{"formula": "wurtzite InN", "sg": "P63mc", "case": "(10-10) surface, 6.1 Å film", "xc": "vdW-DF-C09", "ionization potential [eV]": 5.2}
{"formula": "rocksalt RbF (001) surface", "case": "14.0-Å-thick slab", "xc": "WC", "remark": "doubtful: it includes the strain energy of another functional's geometry", "γ_surf [J/m^2]": 0.1}
{"formula": "In2GaAl2Sb5 (100) surface", "sg": "Imm2", "case": "6.8-Å-thick slab", "xc": "DFT (PBEsol)", "remark": "doubtful: it includes the strain energy of another functional's geometry", "γ_surf [J/m^2]": 0.6}
{"formula": "TaW2C3 (11-20) surface", "sg": "P-6m2", "case": "8.8-Å-thick slab", "xc": "DFT (PBEsol)", "theoretical energy gap [eV]": 0.0}
{"formula": "Mg3RuC4 (100) surface", "sg": "Immm", "case": "5.1-Å-thick slab", "xc": "r2SCAN+D3(BJ)", "γ_surf [J/m^2]": 1.6}
{"formula": "Ag (100) surface", "sg": "C2/m", "case": "7.3-Å-thick slab", "xc": "DFT (PBE)", "average nearest-neighbor distance [Å]": 2.864, "z_max − z_min of the slab's atomic positions [Å]": 5.707, "shortest interatomic distance d_min [Å]": 2.853}
{"formula": "D1a WNi4 (001) surface", "case": "7.1-Å-thick slab", "xc": "DFT (PBEsol)", "DOS within ~0.2 eV of E_F [states/eV per atom]": 0.948}
{"formula": "Hf2Mo2C3", "sg": "R3m", "case": "neutral V_Mo center (6-fold site), 28-atom host supercell, chemical potentials taken from the elemental phases", "xc": "r2SCAN meta-GGA", "ΔE_f [eV]": 4.8}
{"formula": "bcc Tl (111) surface", "case": "5.7-Å-thick slab", "xc": "DFT (PBE)", "remark": "doubtful", "DOS within ~0.2 eV of E_F [states/eV per atom]": 0.575}
{"formula": "TiNbCo4", "sg": "F-43m", "xc": "DFT (PBE)", "lattice constant a [Å]": 6.682}
{"formula": "vacancy-ordered double perovskite Cs2PtBr6 (110) surface", "sg": "Fm-3m", "case": "7.5-Å-thick slab", "xc": "DFT (PBEsol)", "γ_surf [J/m^2]": 0.1}
{"formula": "InTeI", "case": "Sb_Te center in a sheet, 25% Sb-doped", "xc": "DFT-LDA", "remark": "doubtful", "workfunction [eV]": 5.8}
{"formula": "Cs2LiSbI6", "sg": "Amm2", "xc": "DFT (PBE)", "E_f [eV per atom]": -1.1}
{"formula": "GaTe", "case": "sheet", "xc": "RPBE", "E_vac − E_CBM [eV]": 3.5}
{"formula": "Mg3Sc", "sg": "Imm2", "xc": "DFT (PBEsol)", "mean interatomic distance between magnesium and its 12 nearest neighbouring atoms [Å]": 3.188}
{"formula": "TiNbO4", "sg": "Cmmm", "xc": "DFT (PBEsol)", "DOS within ~0.2 eV of E_F [states/eV per atom]": 0.596}
{"formula": "NaLiTa2O6", "sg": "R3", "xc": "DFT (PBEsol)", "cell volume per atom [Å³ per atom]": 11}
{"formula": "D03 Mg3La", "xc": "DFT (PBEsol)", "cell volume per atom [Å³ per atom]": 26, "lab value": "volume 26.16 Å³/atom (diffraction)"}
{"formula": "ZrTaIr2Si2", "sg": "Pmn21", "case": "(100) surface, 3.9 Å film", "xc": "DFT (PBEsol)", "workfunction [eV]": 4.2}
{"formula": "SnGeSi2O8", "sg": "P1", "xc": "DFT (PBE)", "E_f [eV per atom]": -2.1}
{"formula": "thortveitite-type Sc2Si2O7 (110) surface", "case": "15.2-Å-thick slab", "xc": "DFT (PBE)", "remark": "doubtful: it includes the strain energy of another functional's geometry", "γ_surf [J/m^2]": 0.8}
{"formula": "beta-TaNO (001) surface", "case": "10.3-Å-thick slab", "xc": "r2SCAN meta-GGA", "E_vac − E_CBM [eV]": 5.0}
{"formula": "SiO2", "sg": "I41/amd", "case": "(100) surface, 3.5 Å film", "xc": "DFT (PBEsol)", "ionization potential [eV]": 8.1, "lab value": "SiO2 (amorphous): ionisation energy 9.4 eV"}
{"formula": "BSb", "sg": "F-43m", "xc": "GLLB-SC", "theoretical energy gap [eV]": 1.1}